Computed values

We ran PET-OMat-S (machine-learned potential) on NbW4Mo (Amm2, #38) and found that its V/N is 16.4 Å³/atom. We ran PET-OMAD-S (machine-learned potential) on calcium carbide (P4_2/mnm, #136) and found that its V/N is 16.9 Å³/atom. Experiment gives CaC2 (P-1) a volume of 16.32 Å³/atom (diffraction). We ran PBEsol on Au2CuIn (I4/mmm, #139) and found that its V/N is 16.6 Å³/atom. We ran r²SCAN on Pb4CdS3Se2 (I4mm, #107) and found that its V/N is 26.7 Å³/atom. We ran PBEsol on Hf2TiNi2 (Immm, #71) and found that its V/N is 16.0 Å³/atom. We ran r2SCAN+D3(BJ)-ATM on InSbSe3 (P3m1, #156) and found that its V/N is 26.6 Å³/atom. We ran PET-OMat-S (machine-learned potential) on Zn2Ge2P3Sb (C2, #5) and found that its V/N is 22.5 Å³/atom. We ran PBEsol on ordered CsCl0.75Br0.25 (I4/mmm, #139) and found that its V/N is 42.4 Å³/atom.